DFT results

1. ordered Ge0.5Si2.5N4 in Pm, (001) plane strained biaxially by -1.2%: PBE direction-averaged hole mass mh (harmonic mean) 1.145 m_e, energy difference ΔE with respect to the unstrained lattice 4.504 meV atom⁻¹, half-trace of the in-plane stress tensor (compression negative) -5.377 GPa
2. Sb2SnTe4, isolated sheet: HSE06@PBE ionization potential 5.01 eV
3. TaMoCo6 in P4/mmm: PET-OMat-S (machine-learned potential) lowest Γ-point phonon frequency excluding acoustic modes (imaginary reported as negative) 127.9 cm⁻¹
4. zinc-blende MgTe: GW (G0W0@PBEsol) theoretical VBM–CBM gap 3.50 eV [measured: band gap = 3.5 eV (quoted in the Experimental column of Table 1)]
5. Ce2In2LiZn in P-6m2: PET-OMat-S (machine-learned potential) E_f -0.30 eV atom⁻¹
6. CaC2-type BaO2: HSE06@PBE theoretical VBM–CBM gap 3.97 eV
7. Al2F9In in P4/mmm: PBE E_f -3.07 eV atom⁻¹
8. WMo3Ni2Pt2 in Pmm2: PET-OMat-S (machine-learned potential) K0 249 GPa
9. cubic delta-Bi2O3: PBEsol volume per atom 17.2 Å³/atom [measured: volume = 16.19 Å³/atom (diffraction)]
10. CaPbGe2O6 in P4/mmm, on the lattice of SrPbGe2O6: PBEsol (remark: doubtful) average DOS within approximately ±0.2 eV of the Fermi level 0.009 states/eV per atom
11. CdZnO2 in P3m1, +2.4% biaxial strain in the (0001) plane: PBEsol εzz (z normal to the (0001) plane) -2.528 %
12. In2GaAlN4 in P-42m: PBE crystallographic density Dx 5.898 g/cm^3, mean distance to the closest neighbouring atom 1.998 Å, unit cell dimension a 4.735 Å, lattice parameter c 4.801 Å, average nearest-neighbor distance at the 4-coordinate N site 2.065 Å
13. Mo4SSe5Te2 in Pm, uniaxially strained by -2.25% along [010]: LDA direction-averaged hole mass mh (harmonic mean) 1.165 m_e
14. Fe3Co2Ni7 in P-4m2, -2.4% biaxial strain in the (001) plane: SevenNet-0 (machine-learned potential) energy difference ΔE with respect to the unstrained lattice 5.985 meV atom⁻¹, half-trace of the in-plane stress tensor (compression negative) -3.618 GPa
15. Ga7AlP3As5 in Cm: GFN1-xTB (tight binding) volume per atom 23.1 Å³/atom
16. Ag4BClN2 in P4/mmm: HSE06@PBE (remark: doubtful: the step to a band edge, which was taken from another method's bands, may not hold here) theoretical minimum direct energy gap 1.172 eV